First-principles data

r²SCAN predicts that Al5CuO8 (P4332) has a volume of 9.2 Å³ per atom.

r²SCAN gives Ta3Cu2S6 (P63/mmc) a volume of 17.3 Å³ per atom.

r²SCAN gives Pd2Cu10AgAu11 (P4/mmm) a volume of 14.8 Å³ per atom.

r2SCAN+U predicts that double perovskite Ba2MnMoO6 (Fm-3m) has a volume of 13.8 Å³ per atom. Experiment gives Ba2MnMoO6 (Fm-3m) a volume of 13.69 Å³/atom (diffraction).

r²SCAN predicts that Zr3Sr4N5 (R-3m) has a volume of 18.2 Å³ per atom.

r²SCAN predicts that Ca9Ge2S8 (Cm) has a volume of 23.6 Å³ per atom.

r2SCAN+rVV10 predicts that MoZnO2F4 (Pmn21) has a volume of 13.3 Å³ per atom.

r²SCAN gives GaTi4C3Sb (R3m) a volume of 13.3 Å³ per atom.

HSE gives Ba4OSe3 (Pmmn) a volume of 33.4 Å³ per atom.

r²SCAN gives Hf3CaN4 (Cmmm) a volume of 12.1 Å³ per atom.

r²SCAN predicts that Cu5TeS3 (R3m) has a volume of 17.7 Å³ per atom.

GGA-PBEsol gives TiHf6N8 (Fm-3m) a volume of 11.7 Å³ per atom.

r2SCAN+rVV10 predicts that SrCaTeSe (R3m) has a volume of 31.2 Å³ per atom.

r²SCAN gives TaMg2BO6 (Pnma) a volume of 9.9 Å³ per atom.

r²SCAN gives RhY8Se7 (Cmmm) a volume of 24.1 Å³ per atom.

r²SCAN predicts that Pt21Ni3Tm8 (Fm-3m) has a volume of 16.4 Å³ per atom.